Crystal & Symmetry & System & Functional & Result & experimental value \\
\hline
InGa & Pm-3m & Zn substituting for Ga, 1 in 16 & PBEsol & lattice constant a 3.525 Å; mean distance from the doped site to its 8 nearest neighbours 2.990 Å; change in volume per atom -0.442 % & - \\
MnBi2Te4 & R-3m & - & r2SCAN+D3(BJ) & lattice constant a 4.310 Å; lattice constant c 41.56 Å; density 7.325 g/cm³; mean distance to the nearest neighbour 2.988 Å; mean spacing of the layers 13.85 Å & a = 4.309, c = 40.679 Å (10 K, neutron powder diffraction) \\
tetragonal GaInSe$_{2}$ & #123 & - & r²SCAN & lattice constant a 4.025 Å; lattice constant c 5.688 Å & - \\
rhombohedral AlInS$_{3}$ & #148 & I at the S position (IS), 1 out of 18 & PBE & lattice constant a 6.392 Å & - \\
Ta7NbC8 & C2/m & - & PBE & lattice constant a 20.77 Å; lattice constant b 3.163 Å; lattice constant c 5.483 Å & - \\
monoclinic AlSc$_{4}$N$_{5}$ & #12 & - & r²SCAN & lattice constant a 10.37 Å; lattice constant b 3.130 Å; lattice constant c 7.670 Å & - \\
cubic Tl$_{3}$AsSe$_{4}$ & #217 & - & PBE & lattice constant a 7.997 Å; density 6.518 g/cm³; mean distance to the nearest neighbour 2.707 Å; mean distance from As to its 4 nearest neighbours 2.373 Å & - \\
tetragonal Pt$_{8}$Ti & #139 & - & PBE & lattice constant a 8.409 Å; lattice constant c 3.942 Å; density 19.16 g/cm³; mean distance to the nearest neighbour 2.746 Å; shortest distance between two atoms 2.723 Å & a = 8.312, c = 3.897 Å (diffraction) \\
tetragonal Cu$_{2}$GeSe$_{4}$ & #121 & - & PBEsol & lattice constant a 5.326 Å; lattice constant c 10.65 Å; density 5.671 g/cm³; mean distance to the nearest neighbour 2.359 Å; shortest distance between two atoms 2.352 Å & - \\
Ga3Nb3N8 & Pm & - & PBE & lattice constant a 8.177 Å; lattice constant b 3.343 Å; lattice constant c 8.232 Å & - \\
FeBC & P63mc & - & PBE & lattice constant a 2.724 Å; lattice constant c 7.522 Å; density 5.406 g/cm³; mean distance to the nearest neighbour 1.750 Å; shortest distance between two atoms 1.608 Å & - \\
monoclinic titanium orthosilicate & #13 & N at the O position (NO) (next to 2 Si and 1 Ti), doped with 4.17% nitrogen & PBEsol & lattice constant a 5.140 Å; lattice constant b 5.146 Å; lattice constant c 5.235 Å; mean distance from the doped site to its 3 nearest neighbours 1.916 Å; change in volume per atom 1.426 % & - \\